compound; symmetry; system; method; remark; result; experimental value
HfSi5N8; I-4; on the lattice of GeSi5N8; GGA-PBE; -; theoretical VBM–CBM gap 3.58 eV; -
InNaSe; P4/mmm, #123; -; SevenNet-0 (machine-learned potential); -; "Hill-averaged shear modulus G_H 6.53 GPa; polycrystalline Young's modulus (Hill) 16.17 GPa; elastic stiffness constant C11 21.28 GPa; elastic stiffness constant C12 12.23 GPa; elastic stiffness constant C13 -2.82 GPa; elastic stiffness constant C33 36.96 GPa"; -
PdNiSi; F-43m, #216; -; MACE-MPA-0 (machine-learned potential); -; lowest zone-centre optic mode frequency (negative when imaginary) 168.9 1/cm; -
K2TaNbO6; P4/mmm; at 10 GPa; GGA-PBE; doubtful; harmonic mean of the directional hole effective masses 1.476 m₀; -
ScB2N3; P6_3/mmc, #194; -; DFT-LDA; -; DOS within ~0.4 eV of E_F 0.221 states/eV per atom; -
Cu2NiAl; Fm-3m, #225; lattice parameters set to Cu2NiSn values; GGA-PBEsol; -; "average nearest-neighbor distance ⟨d_NN⟩ 2.590 Å; mean distance between the aluminum site and the 8 closest atoms 2.590 Å"; -
ordered Al0.5Ga0.5As; P3m1, #156; -; HSE06@PBE; -; theoretical VBM–CBM gap 1.49 eV; -
TiPdSi2; P2_1/m, #11; -1.2% equibiaxial strain in (100); DFT-LDA; -; atomic volume 14.2 Å³/atom; -
Pb2GaNbO6; Amm2, #38; -; GGA-PBEsol; -; incompressibility 127 GPa; -
In3NP2; P3m1, #156; -; PET-OMat-S (machine-learned potential); -; incompressibility 69 GPa; -
Li2SrSiO4; P3_121, #152; [11-20], [1-100] shear strain component = +2.25%; PET-OMat-S+D3(BJ) (machine-learned potential); -; "elastic strain energy 1.023 meV per atom; shear stress 1.316 GPa"; -
Au4Co5Sn3; P3m1, #156; -; GGA-PBEsol; -; atomic volume 15.5 Å³/atom; -
Ruddlesden-Popper Sr2TiO4; I4/mmm, #139; -1.5% equibiaxial strain in (100); GGA-PBEsol; -; atomic volume 13.1 Å³/atom; unstrained Sr2TiO4 (I4/mmm): volume 13.58 Å³/atom (diffraction)
TiVS4; P-3m1; -; r²SCAN+rVV10; -; "DOS within ~0.2 eV of E_F 0.244 states/eV per atom; spin polarisation in the vicinity of the Fermi level 42.72 %; highest spin moment of any atom 1.131 μB"; -
antiperovskite Cr3GaN; Pm-3m; +3% uniaxial strain along [111]; DFT-LDA; -; "DOS within ~0.2 eV of E_F 0.977 states/eV per atom; elastic strain energy 7.324 meV per atom; uniaxial tensile stress (negative in compression) 7.471 GPa"; -
ordered Ge0.4Si0.6; R-3m, #166; +1.5% equibiaxial strain in (11-20); PET-OMAD-S (machine-learned potential); -; atomic volume 21.5 Å³/atom; -